DFT results

Crystal & Space group & Case & expt. & Method & Remark & Cell volume per atom [Å^3/atom] \\
\hline
dimorphite (tetraarsenic trisulfide) & Pnma & at p = 0.5 GPa & As4S3 (Pnma) at ambient pressure: volume 26.28 Å³/atom (diffraction) & rev-vdW-DF2 & - & 24.7 \\
rock-salt InP & Fm-3m & +0.8% uniaxial strain along [110] & unstrained InP (F-43m): volume 25.41 Å³/atom (diffraction) & r²SCAN & - & 20.8 \\
tetragonal Ag4 Te4 Ti1 & I$\bar{4}$2m & - & - & PBEsol & - & 28.0 \\
RuIrO4 & Pmn21 & - & - & LDA & - & 10.2 \\
trigonal C3 Nb2 Ta4 & P3m1 & - & - & HISS+SOC & - & 13.7 \\
PbCa3O4 & Pm-3m & - & - & SCAN+rVV10 & - & 14.8 \\
orthorhombic Ag1 Cu1 In2 S4 & Ama2 & - & - & r²SCAN & - & 22.8 \\
monoclinic Cd3 Cu3 S3 Se2 Te1 & Cm & - & - & r²SCAN & - & 23.3 \\
triclinic Ga2 Mg3 N8 P2 Zn1 & P1 & - & - & r²SCAN & - & 10.9 \\
orthorhombic C1 Hf3 In1 & Cmcm & - & - & PET-OMat-S (machine-learned potential) & - & 18.5 \\
orthorhombic Hg1 Se2 Te2 Zn3 & Amm2 & - & - & r²SCAN & - & 27.2 \\
monoclinic Al3 In3 Se2 Te4 & Cm & -1% (001) biaxial strain & - & rev-vdW-DF2 & - & 31.4 \\
rhombohedral Ag1 Cu4 Pt2 Ru1 & R$\bar{3}$m & - & - & PBEsol & - & 13.2 \\
cubic Co2 Zn1 Zr1 & Fm$\bar{3}$m & - & - & r²SCAN & - & 13.4 \\
trigonal Cu1 In2 & P$\bar{3}$m1 & - & - & MS1 & - & 20.6 \\
rhombohedral Ag2 La1 Lu1 O6 & R32 & - & - & r²SCAN & - & 12.9 \\
ZnHg2SSe2 & P3m1 & at 1.5 GPa & - & CHGNet 0.3.0 (machine-learned potential) & - & 24.6 \\
rhombohedral Ag2 Co2 Cu3 & R3m & at p = 6 GPa & - & r²SCAN & - & 12.7 \\
tetragonal PbO$_{2}$ (lead(IV) oxide) & I4$_{1}$/amd & +1% (100) biaxial strain & unstrained PbO2 (P42/mnm): volume 13.87 Å³/atom (diffraction) & r²SCAN & - & 16.2 \\
orthorhombic CO$_{2}$ (carbon dioxide) & Pnma & relaxed from Pna2_1 & CO2 (Pa-3): volume 14.82 Å³/atom (150 K, diffraction) & r²SCAN+D3(BJ) & doubtful: two programs disagree under rVV10 & 14.0 \\
rhombohedral In2 S5 Zn2 & R3m & -1.5% (11$\bar{2}$0) biaxial strain & unstrained In2 S5 Zn2 (R3m): volume 22.00 Å³/atom (diffraction) & rev-vdW-DF2 & - & 21.9 \\
tetragonal Ag1 Er1 Te2 & P$\bar{4}$2$_{1}$m & at p = 4 GPa & - & CHGNet 0.3.0 (machine-learned potential) & doubtful: it relaxed to a cell whose proportions differ from the given one's by over 8% & 27.6 \\
monoclinic Ga1 Mg1 Pd1 & P2$_{1}$/c & - & - & HSE06 & - & 17.4 \\
rhombohedral Cd3 S2 Te2 Zn1 & R3m & +1% (0001) biaxial strain & - & HSE06 & - & 29.0 \\